Compound	Space group	Case	Method	Remark	Mean atomic volume [Å^3/atom]	lab value
BaAu2P4	Fddd	at 2 GPa	HSE	-	22.2	BaAu2P4 (Fddd) at ambient pressure: volume = 22.54 Å³/atom (293 K, diffraction)
LiHg2TlTe4	I-42m, No. 121	-	r2SCANh	-	34.5	-
InSnP	I4mm	-	PET-OMat-S (machine-learned potential)	-	24.3	-
Re3PtS4Te4	R3m	-	MACE-MPA-0 (machine-learned potential)	-	23.2	-
PtCoNi	P3m1, No. 156	-	GGA-PBEsol	-	12.3	-
Pu2Pt2Pb	P4/mbm	-	PET-OMat-S (machine-learned potential)	-	23.2	-
SrMgAg2In2	P-3m1	+1% biaxial strain in the (0001) plane	r²SCAN	-	25.2	-
FrKNaBi	P-3m1, No. 164	-	GGA-PBEsol	-	44.0	-
Ti2Co3Al	Cmmm	-	r²SCAN	-	12.7	-
NbS2	R3m	-	r2SCAN+D3(BJ)	-	19.1	-
Lu6TaO12	R-3	-	r²SCAN	-	12.8	-
Pt3ZnPbSb	P21/m, No. 11	-	SevenNet-l3i5 (machine-learned potential)	doubtful: it relaxed to a cell whose proportions differ from the given one's by over 8%	20.3	-